Calculated properties

Formula, Symmetry, System, experiment, Theory, Remark, Result
Ta2BeB3, Fmmm, -, -, r2SCAN, -, net magnetic moment μ 0.0 Bohr magnetons per atom
tetragonal Ba3GeO5, P4/ncc, -, -, HSE06, -, calculated lowest direct bandgap 4.68 eV
Eu2BeSiF2, R3m, -, -, r2SCAN, -, ⟨γ⟩_Wulff 0.65 J/m²; fraction of the Wulff shape covered by the predominant {hkl} family 47 %; flatness of the Wulff construction 1.92; degree of elongation of the equilibrium particle shape 1; equilibrium crystal shape (ECS) sphericity Ψ 0.83; 5 nm particle formation energy -2.109 eV per atom
hexagonal BiAgEu, P63/mmc, (10-12) surface, -, r2SCAN, -, "E_a(NH3* dissociation, r2SCAN) 1.31 eV; E_a(NH3(g) dissociative adsorption, r2SCAN) 0.47 eV; r2SCAN final-state (FS) energy of NH3 split into neighbouring adsorbates -0.32 eV; transition-state energy E_TS for dissociative adsorption of NH3 (r²SCAN) 0.47 eV; r2SCAN molecular adsorption energy of NH3 -0.84 eV"
SrNbB4, P6/mmm, -, -, PBE, -, density 5.52 g/cm3; formation energy ΔE_cp relative to the most competing phases 155 meV per atom; atomisation energy per atom 5.99 eV per atom; DOS at E_F 0.31 per eV per atom
PbMg(BO3)2, R-3, -, -, DD-r2SCANH with spin-orbit coupling, -, DD-r²SCANH E_g(min. direct) − E_g(fundamental) 0.27 eV
tetragonal silver indium sulfide, -, -, -, "PET-MAD, in a cluster expansion on structures that the potential relaxed and DFT didn't", -, critical temperature for disordering predicted by a machine-learned interatomic potential's cluster expansion 1989 K; temperature of complete disorder from a cluster expansion fitted to a machine-learned potential 2033 K; fraction of antisite defects at 1000 K (ML potential cluster expansion) 0.0 %; E_ord (MLIP-CE) 103 meV per atom
orthorhombic CdPd6Ca, Pmma, H interstitial, -, r2SCAN, -, E_bind (single H interstitial) 0.55 eV; relaxation volume of one H interstitial 2.2 Å^3; Δμ_tot of the cell upon incorporation of a single H atom 0.00 μB
monoclinic HfNF, P21/c, -, -, HSE06, -, calculated lowest direct bandgap 4.15 eV
four-coordinate F with Ge and Sr neighbors in ZrO2 (Δμ(O) = −1.7 eV), -, -, -, HSE06, -, thermal depth of the first trapped electron 1.25 eV; optical trap depth of the first electron 2.71 eV
orthorhombic BeCN2, Cmc21, (110) surface, -, r2SCAN+rVV10, -, E_surf 0.2 J/m²
Th2CoSi3, Imm2, "(110) surface, no spin", -, r2SCAN+rVV10, -, E_surf 1.7 J/m²
"Si: silicon with 2 As added and 3 Si removed, structure 0c01b8", -, -, -, our DFT code (PBEsol), -, energy relative to the initial configuration -0.88 eV
CsBr2F, P-6m2, -, -, DD-r2SCANH with spin-orbit coupling, -, calculated energy band gap 5.0 eV
tetragonal CdCs3Br4Cl, I4/mcm, -, -, r2SCAN+rVV10, -, V/N 38 Å³/atom
cubic PtBa, Fm-3m, -, "PtBa (P63/mmc): volume 30.01 Å³/atom (293 K, diffraction)", PBE, -, V/N 33 Å³/atom
"germanium (dopant: gallium, concentration: 10^20.35 atoms/cm³, growth temperature: 450 °C)", -, -, -, VASP (PBEsol with hybrid band edges), "in holes, at the solubility limit", log10 of the doping limit in cm⁻³ 20.19
orthorhombic perovskite scandium aluminate, -, -, "volume 9.30 Å³/atom (293 K, diffraction)", r2SCAN+rVV10, -, V/N 9 Å³/atom
tetragonal Pt2Ba2BBr2, I4/mmm, -, -, r2SCAN, -, net magnetic moment μ 0.0 Bohr magnetons per atom
tetragonal Rh2B, I4/mcm, -, -, PBE, -, enthalpy of formation -0.1 eV per atom
hexagonal Ga4Nb2Zr3, P63/mcm, -, -, r2SCAN, -, density 7.53 g/cm3; formation energy ΔE_cp relative to the most competing phases 39 meV per atom; atomisation energy per atom 5.17 eV per atom; DOS at E_F 0.61 per eV per atom
hexagonal GdCsO2, P63/mmc, -, -, "r2SCAN, with faces that PET-OMat relaxed and DFT didn't", -, "E_f of a 5 nm particle (ML-relaxed slabs, no DFT relaxation) -2.756 eV per atom"
monoclinic Cd2SbPO6, P21, -, -, "a learned potential, on a structure that the potential relaxed and DFT didn't", -, "volume of the MLFF-optimized structure without DFT optimization 13.50 Å³/atom; E_f (MLIP energy and geometry, not DFT-relaxed) -1.910 eV per atom; MLIP energy above competing phases (MLIP-relaxed structure, no DFT relaxation) -3 meV per atom"
germanium alloyed with 25% silicon and grown at 425 °C with 10^20.37 indium atoms per cubic centimeter, -, -, -, our DFT code (r2SCAN), an upper limit, log₁₀ of the charge carried by compensating defects in e per cm³ 12